DFT results

crystal, space group, system, functional, remark, result, measured
SrScAg2Ga2, P-3m1, +1.5% uniaxial strain parallel to [0001], r²SCAN-L, -, volume 22.5 A^3/atom, -
W, Im-3m, -, PBEsol+SOC, -, "near-Fermi-level density of states (DOS, window half-width ≈ 0.4 eV) 0.474 states/eV per atom", -
Mg5RhCu, P4/mmm, -, DFT (r2SCAN), -, mass per unit volume 3.616 g/cm3; mean NN distance 2.737 Å; cell length a 4.532 Å; lattice constant c 6.439 Å; avg. NN distance at the Cu site (12 neighbors) 2.997 Å, -
V11Cu, Immm, -, PET-OMat-S (machine-learned potential), -, Hill-averaged shear modulus GH 25.93 GPa; E_VRH 73.93 GPa; Hill-averaged Poisson ratio 0.426; longitudinal sound velocity vl (polycrystalline) 5.564 km/s; polycrystalline shear wave velocity 2.002 km/s; θD from elastic constants 285.4 K, -
α-As2Te3, C2/m, -, PET-OMat-S+D3(BJ) (machine-learned potential), -, volume 27.5 A^3/atom, volume 28.45 Å³/atom (diffraction)
BaCdCu4O6, Pmm2, -, rMS-RPBEl, -, "near-Fermi-level density of states (DOS, window half-width ≈ 0.4 eV) 0.295 states/eV per atom", -
Au8Ag3, C2/m, -, AM05, -, volume 17.1 A^3/atom, -
Sr2MgNbO6, C2/m, "(001) biaxial strain, ε = +3%", DFT (r2SCAN), -, maximum distance from Nb to its first-shell neighbors 1.990 Å; strain perpendicular to the (001) plane -2.013 %, -
FeSi-type CoSi, -, +1% uniaxial strain parallel to [111], GFN1-xTB (tight binding), -, volume 11.5 A^3/atom, -
MgSn2Zn3O6, P4mm, -, SG4, -, median of the optical transition energies 4.915 eV, -
ErAuAg4, F-43m, -, DFT-PBEsol, not the ground state; doubtful, mass per unit volume 11.72 g/cm3, -
Pd3PtNi6, Cm, Cm order with 41% unlike pairs, hybrid DFT (HSE06), -, computed Eg 0.00 eV, -